DFT results

* TiVC2 in Fd-3m: SevenNet-l3i5 (machine-learned potential) modulus of rigidity (Hill average) 157.1 GPa, Young's modulus E in the Hill approximation 392.9 GPa, maximum phonon frequency at Γ (simulation cell) 753.1 cm⁻¹, total-energy difference E − E(ordered R-3m) 3.154 meV per atom, VRH Poisson's ratio 0.251, longitudinal wave velocity of the polycrystalline aggregate 9.407 km s⁻¹
* zinc monosulfide in F-43m, cubic, cell parameters taken from ZnSe: HSE06@PBE calculated bandgap 2.63 eV [expt.: unstrained ZnS (cubic, F-43m): band gap 3.67 eV (298 K)]
* PbBaH4 in P-6m2, hexagonal: PET-OMat-S (machine-learned potential) frequency of the lowest Γ-point optical mode (negative values denote imaginary frequencies) -501.3 cm⁻¹
* Co3FeS8 in R-3, rhombohedral, +1% equibiaxial strain in (0001): PET-OMat-S (machine-learned potential) mean atomic volume 13.9 Å^3/atom
* NbBSn2 in R3m, rhombohedral: PBEsol average DOS within approximately ±0.2 eV of the Fermi level 0.483 states/eV per atom, average electron speed at the Fermi level 4.904 10⁵ m/s
* t-hafnium(IV) oxide: PBE mean atomic volume 11.4 Å^3/atom [expt.: HfO2 (P21/c): volume 11.53 Å³/atom (diffraction)]
* ordered NbW0.5Mo0.5S4 in Pmm2, orthorhombic, +2% equibiaxial strain in (010): RPBE average DOS within approximately ±0.4 eV of the Fermi level 0.416 states/eV per atom
* InAg in P-6m2, hexagonal: WC+SOC average DOS within approximately ±0.2 eV of the Fermi level 0.286 states/eV per atom, average electron speed at the Fermi level 11.26 10⁵ m/s
* magnesium monoxide, under uniaxial strain of +2% in the [111] direction: PBEsol+D3 direction-averaged hole mass mh (harmonic mean) 0.853 m_e
* Li8PbO6 in R-3, -1.6% uniaxial strain along [0001]: PBE average electron effective mass 0.71 m_e
* AlB3As4 in Pmm2, orthorhombic: PBE+D3 calculated bandgap 0.40 eV
* AgAuPt2 in P2/m, monoclinic, +1.5% equibiaxial strain in (001): PBEsol largest Au–ligand distance in the first coordination shell 2.831 Å, (001) out-of-plane strain -1.455 %
* gallium monoselenide, 2D sheet: HSE06@PBE ionisation energy 6.32 eV
* germanium(II) telluride in Pnma, orthorhombic: PBE calculated bandgap 0.54 eV [expt.: GeTe (amorphous): optical gap 0.7 eV (amorphous)]
* niobium monoarsenide in I4_1md, tetragonal, -2.4% equibiaxial strain in (001): PBE mean atomic volume 17.3 Å^3/atom [expt.: unstrained NbAs (I41md): volume 17.39 Å³/atom (diffraction)]
* Sn4SSeTe2 in Pm: LDA (remark: doubtful: the gap is so narrow that the bands may be crossed or inverted) calculated bandgap 0.11 eV
* NiPdSi in F-43m, cubic: PBE (remark: without LO-TO splitting) ω_max(Γ) 278 cm⁻¹
* Co3RuSi8 in R-3m, rhombohedral: GFN1-xTB (tight binding) mean atomic volume 14.4 Å^3/atom
* cubic lanthanum aluminium oxide, under 3 GPa pressure: LDA calculated smallest direct gap 3.569 eV [expt.: LaAlO3 (perovskite, R-3c) at ambient pressure: band gap 5.6 eV]
* AgF in Pm-3m, +2% biaxial strain in the (001) plane: PBEsol density ρ 8.048 g/cm³, mean NN distance 2.572 Å, shortest F–X distance (X in the first shell) 2.572 Å, largest F–ligand distance in the first coordination shell 2.572 Å, (001) out-of-plane strain -2.271 % [expt.: unstrained AgF (Fm-3m): density 7.076 g/cm³ (293 K)]
* Zr3Te4 in R-3m: LDA average DOS within approximately ±0.2 eV of the Fermi level 0.762 states/eV per atom
* AgY2Zn8In in Pmmm: vdW-DF-C09 E_form -0.27 eV per atom
* MnZnSb2O7 in C2, -0.8% uniaxial strain along [010]: r2SCAN maximum local spin moment 4.537 μB, E(ε) − E(0) 0.181 meV per atom, uniaxial stress σ (positive in tension) -0.212 GPa
* SnZnLa2O6 in P4/mmm, tetragonal: SevenNet-l3i5 (machine-learned potential) E_form -2.35 eV per atom
* WHfN2 in P-6m2, hexagonal, under uniaxial strain of +1.2% in the [0001] direction: PBEsol calculated bandgap 0.00 eV
* RuIr in Pm-3m: revPBE net spin moment 0.64 Bohr magnetons per atom
* ordered CdS0.75Se0.25 in Cm, monoclinic, -3% equibiaxial strain in (001): PBE mean atomic volume 26.3 Å^3/atom
* SnVS4 in P3m1, trigonal, -2.25% equibiaxial strain in (0001): HSE06 maximum local spin moment 1.284 μB
* YV3O6 in R3: PET-OMat-S (machine-learned potential) (remark: without LO-TO splitting) ω_max(Γ) 622 cm⁻¹
* KAlRu2O6 in Imm2, +1% biaxial strain in the (001) plane: MACE-MPA-0 (machine-learned potential) E(ε) − E(0) 1.706 meV per atom, average in-plane stress (σxx + σyy)/2 (tensile > 0) 2.451 GPa
* NiMg2 in I4/mcm, tetragonal, under 20 GPa pressure: PBE mean atomic volume 14.0 Å^3/atom [expt.: NiMg2 (P6222) at ambient pressure: volume 17.25 Å³/atom (diffraction)]
* CoCu2Ni in Cm: PBEsol mean atomic volume 10.9 Å^3/atom